AsTeZr2 (P63/mmc) by r²SCAN -> atomic volume 22.7 Å3/atom
CuEr2KS4 (Cmcm) by r²SCAN -> atomic volume 22.2 Å3/atom
Ti3Co2Ir (P4/mmm) by r²SCAN -> atomic volume 13.9 Å3/atom
Cs3H6K2Rb (C2/m) by r2SCAN+rVV10 -> atomic volume 27.1 Å3/atom
Hf6IrSb2 (P-62m) by r²SCAN -> atomic volume 21.1 Å3/atom
CrS3Ti (R-3) by r²SCAN -> atomic volume 17.7 Å3/atom
Pt3Sc5 (P4/ncc) by r²SCAN -> atomic volume 19.9 Å3/atom
Cu2Si (C2/c) by r²SCAN -> atomic volume 12.0 Å3/atom
C18H15AgN4O4 (P-1) by r2SCAN+rVV10 -> atomic volume 9.6 Å3/atom; vs observed: volume 10.20 Å³/atom (294 K, diffraction)
In3Rh2Ti3 (P-62m) by r²SCAN -> atomic volume 17.6 Å3/atom
BeF4NaTl (P21/m) by r2SCAN+rVV10 -> atomic volume 13.7 Å3/atom
LiNi6Si6 (P6/mmm) by r²SCAN -> atomic volume 11.7 Å3/atom; vs observed: volume 12.03 Å³/atom (diffraction)